Formula & Symmetry & Case & measured & Functional & Remark & Result \\
\hline
delafossite silver indium oxide & #166 & ε_biax = -2% in the (112̄0) plane & unstrained AgInO2 (3-layer polytype, R-3m): a = 3.276, c = 18.875 Å (powder X-ray diffraction) & hybrid DFT (HSE06) & - & lattice constant a 3.266 Å; lattice constant c 18.53 Å; density 7.275 g/cm³; mean distance to the nearest neighbour 2.073 Å; shortest distance from In to its first shell of neighbours 2.147 Å; longest distance from In to its first shell of neighbours 2.181 Å \\
CdIn4P4S & R3m & +2% biaxial strain in the (0001) plane, other dimensions held & - & DFT (r2SCAN) & - & calculated smallest direct gap 0.755 eV \\
CdZn3SnO6 & R3m & - & - & GW (G0W0@HSE06) & - & calculated smallest direct gap 1.620 eV \\
In3Ga3P5As & P3m1 & +1% uniaxial strain along [1-100] & - & DFT-PBEsol & - & volume 23.3 Å³/atom \\
hexagonal YLiO₂ & #194 & - & - & DFT (r2SCAN) & - & calculated band gap 3.89 eV \\
orthorhombic Zr₃Se & #63 & - & - & DFT-PBEsol & - & volume 20.1 Å³/atom \\
V3GeSi5 & I4mm & - & - & DFT-PBEsol & - & formation energy -0.46 eV/atom \\
C20H16Br2 & P-1 & +1.5% biaxial strain in the (001) plane & - & HSE06+D3 & - & calculated band gap 4.28 eV \\
orthorhombic PbO₂ (plumbic oxide) & #62 & ε_biax = +1.5% in the (010) plane & unstrained PbO2 (β, P42/mnm): optical gap 1.7 eV & AM05 & - & calculated band gap 0.00 eV \\
C54 TiGe2 & Fddd & +1% biaxial strain in the (010) plane & - & hybrid DFT (HSE06) & - & density of states within about 0.2 eV of the Fermi level 0.281 states/eV per atom; energy relative to the unstrained cell 3.443 meV/atom; mean in-plane stress, positive in tension 3.562 GPa \\
3R-AgScO₂ & - & - & - & hybrid DFT (HSE06) & - & mean electron effective mass 0.60 m_e \\
cubic PbTiSe₃ & #221 & - & - & DFT (r2SCAN) & - & reflectance at 589 nm 52.03 %; refractive index at 589 nm 2.517; extinction coefficient at 589 nm 2.936 \\
rhombohedral W₄TeS₇ & #160 & - & - & GFN1-xTB (tight binding) & doubtful: it relaxed to a cell whose proportions differ from the given one's by over 8% & volume 17.5 Å³/atom \\
orthorhombic Ta₂Ir₅Co & #38 & - & - & optB88-vdW & doubtful: it includes the strain energy of another functional's geometry & formation energy -0.60 eV/atom \\
GaAlNBi & P3m1 & - & - & RPA@r2SCAN & - & formation energy -0.11 eV/atom \\
orthorhombic GaAl₂BN₄ & #44 & - & - & DFT-PBEsol & - & calculated band gap 2.52 eV \\